Within SevenNet-0 (machine-learned potential), tin monoxide (Fm-3m) is found to have a maximum phonon frequency at Γ (simulation cell) of 274.4 cm^-1. Within MACE-MPA-0 (machine-learned potential), MgMnOSe (Pm) is found to have a maximum phonon frequency at Γ (simulation cell) of 295.9 cm^-1. copper(II) fluoride (Pbca) was studied in rVV10 (remark: not the ground state), where its maximum phonon frequency at Γ (simulation cell) equals 482.3 cm^-1 and its highest spin moment of any atom equals 0.727 μB. As measured, CuF2 (monoclinic distorted rutile, P21/c) has an ordered moment of 0.75 μB (for Cu, neutron powder diffraction). Within PBE+U, B1 zinc oxide is found to have a maximum phonon frequency at Γ (simulation cell) of 493.2 cm^-1.